First-principles data

HfCdAg₂Se₂Te₂ (Fmm2, No. 42)
functional: GGA-PBEsol
atomic volume: 29 Å3/atom

ordered ZnS₀.₂₅Te₀.₇₅ (Pmm2, No. 25)
functional: SevenNet-0 (machine-learned potential)
atomic volume: 27 Å3/atom

AlAg₂Pd₂ (I4/mmm, No. 139)
functional: optB88-vdW
atomic volume: 16 Å3/atom

Cu3Au-type Ir₃Nb
functional: LDA
atomic volume: 14 Å3/atom
lab value: volume 14.72 Å³/atom (diffraction)

In₃BP₄ (P-4m2, No. 115)
functional: r²SCAN
atomic volume: 22 Å3/atom

AlNiCo₂ (P4/mmm, No. 123), pressurized to 6 GPa
functional: r²SCAN
atomic volume: 11 Å3/atom

Ga₂AlLaO₆ (R-3, No. 148)
functional: TM
atomic volume: 12 Å3/atom

CdMg₂Se₂Te (Cmc2₁, No. 36)
functional: r²SCAN+D4
atomic volume: 29 Å3/atom

AlZnIrTi (F-43m, No. 216), -3% [111] uniaxial strain
functional: GGA-PBEsol
atomic volume: 14 Å3/atom

ordered Na₀.₅Li₁.₅BF₅ (C2/m, No. 12), (001) plane strained biaxially by -0.5%
functional: HISS
atomic volume: 11 Å3/atom

Pt₂TiSe₆ (P-3m1, No. 164), pressurized to 8 GPa
functional: rev-vdW-DF2
atomic volume: 19 Å3/atom

Al₂GaZnLa (Imm2, No. 44)
functional: r²SCAN
atomic volume: 20 Å3/atom

ordered Ti₂CoAl₁.₅Ga₁.₅ (I4/mmm, No. 139)
functional: r²SCAN
atomic volume: 14 Å3/atom

ZrSiC₂ (P3m1, No. 156), pressurized to 5 GPa
functional: r²SCAN
atomic volume: 13 Å3/atom

γ-TaNO
functional: r²SCAN-L
atomic volume: 14 Å3/atom
lab value: volume 13.51 Å³/atom (diffraction)

CsRbSr2P2 (P4mm)
functional: r²SCAN
atomic volume: 38 Å3/atom

Sn₂Rh (I4/mcm, No. 140), (001) plane strained biaxially by -1%
functional: AM05
atomic volume: 19 Å3/atom
lab value: unstrained Sn2Rh (I4/mcm): volume 19.37 Å³/atom (diffraction)

W₃Ru₂C₂N₃ (P-6m2, No. 187)
functional: HSE06
remark: doubtful
atomic volume: 10 Å3/atom

MoZrHfTe₆ (P3m1, No. 156)
functional: r²SCAN+rVV10
atomic volume: 29 Å3/atom

Ag₂Se (P2₁2₁2₁, No. 19)
functional: GGA-PBEsol
atomic volume: 19 Å3/atom
lab value: volume 19.80 Å³/atom (diffraction)

CuBeP (R-3m, No. 166)
functional: PET-OMAD-S (machine-learned potential)
atomic volume: 12 Å3/atom

BaSrTa2N2S4 (I4mm)
functional: r²SCAN+rVV10
atomic volume: 20 Å3/atom

SnCdCa (P6₃mc, No. 186)
functional: vdW-DF-cx
atomic volume: 26 Å3/atom

AlGa₂BSb₄ (P3m1, No. 156), (0001) plane strained biaxially by -2%
functional: r²SCAN+SOC
atomic volume: 25 Å3/atom

La₂MgSr (Fm-3m, No. 225)
functional: MACE-MPA-0 (machine-learned potential)
atomic volume: 36 Å3/atom

InCuSrSe₃ (P2₁/m, No. 11)
functional: r²SCAN+D3(BJ)
atomic volume: 24 Å3/atom

ZnHgCdSe₃ (P3m1, No. 156)
functional: r²SCAN
atomic volume: 27 Å3/atom

MnFe2 (Cmcm), +1.2% biaxial strain in the (100) plane
functional: r²SCAN
atomic volume: 10 Å3/atom

Cu₂CaSi₂N (Fmmm, No. 69)
functional: r²SCAN
atomic volume: 15 Å3/atom

AlGa₃PN₃ (Pm, No. 6)
functional: GGA-PBEsol
atomic volume: 13 Å3/atom

LuBS3 (C2/m)
functional: optB88-vdW
atomic volume: 17 Å3/atom

MgK₂C₂O₆ (R-3m, No. 166)
functional: TPSS
atomic volume: 13 Å3/atom